DFT results

Formula, Symmetry, Case, Functional, Remark, Result, experiment
MgZr2C, R3m, -, HSE06, doubtful: it includes the strain energy of another functional's geometry, formation enthalpy -0.6 eV/atom, -
ordered Ge0.5Si0.5O2, Cmmm, -, PET-OMAD-S (machine-learned potential), -, lattice thermal conductivity (κ_xx + κ_yy + κ_zz)/3 at 300 K 50.29 W/mK; isotropic average of the lattice thermal conductivity tensor at 300 K in the absence of isotopic disorder 52.67 W/mK, -
SrAsH, P21/m, -1.6% biaxial strain in the (010) plane, r2SCAN, -, calculated smallest direct gap 0.960 eV, -
SrMn2NAs, Cmcm, -, r2SCAN, -, formation enthalpy -0.9 eV/atom, -
Fe5Ge, P-3m1, -, PBEsol, -, shear sound speed (polycrystalline) 2.983 km s⁻¹; Debye temperature Θ_D from the average sound velocity 446.4 K, -
scheelite-type SrZnF4, -, -, HSE06, -, volume per atom 15 Å^3/atom, volume 14.42 Å³/atom (diffraction)
LaAuInGa2, C2, -, r2SCAN+SOC, -, volume per atom 22 Å^3/atom, -
V2MnRu2Ir, I4/mmm, -, PBEsol+DMFT, not the ground state, max. long-lived d moment (PM state) 3.685 μB; largest instantaneous d-shell magnetic moment 3.828 μB, -
RbNaCdS2, I-4m2, -, PBEsol, without LO-TO splitting, highest phonon wavenumber at q = 0 (without LO–TO splitting) 291 cm-1, -
InPtPd2, P4/mmm, -, optB88-vdW, -, volume per atom 17 Å^3/atom, -
Mn3ZnC, Pm-3m, ε_biax = +1.2% in the (110) plane, MACE-MPA-0 (machine-learned potential), without LO-TO splitting, highest phonon wavenumber at q = 0 (without LO–TO splitting) 577 cm-1, -
Ga3Al3N2As4, P3m1, -, r2SCAN, -, calculated density 4.557 g/cc; mean NN distance 2.201 angstrom; lattice constant a 3.761 angstrom; cell parameter along the c axis 18.38 angstrom; first-shell ⟨d⟩ at the Ga site 2.257 angstrom, -